DFT results

| formula | space group | theory | cell volume per atom [Å³ per atom] | lab value |
|---|---|---|---|---|
| scheelite-type cesium pertechnetate | - | r2SCAN meta-GGA | 21.2 | - |
| SrNiF₆ | R3̄m | HSE06 hybrid DFT | 12.4 | volume = 12.02 Å³/atom (diffraction) |
| HfTiCr₆C₄N₄ | P1̄ | HSEsol | 8.6 | - |
| Hf2Zr2S5Te3 | Pm | rVV10 | 26.5 | - |
| Sn₃S₄Se₂ | R3 | HSE06+D3 | 24.5 | - |
| YRh2Zn4 | P42/mnm | PET-OMat-S (machine-learned potential) | 16.8 | - |
| FeNi₃ | Fmmm | EAM (force field) | 11.1 | FeNi3 (Pm-3m): volume = 11.14 Å³/atom (diffraction) |
| ordered SrS₀.₈Se₀.₂ | C2/m | r2SCAN meta-GGA | 28.2 | - |
| Mn₂Fe₁₀Pt₂CoNi | Imm2 | DFT (PBEsol) | 11.9 | - |
| Ba₂SrCaSe₃S | Pm | DFT (PBEsol) | 30.4 | - |
| 16H polytype of CdI2 | P63mc | DFT-LDA | 34.2 | volume = 35.47 Å³/atom (diffraction) |
| LuScMn₃FeC₄ | C2 | DFT (PBEsol) | 10.6 | - |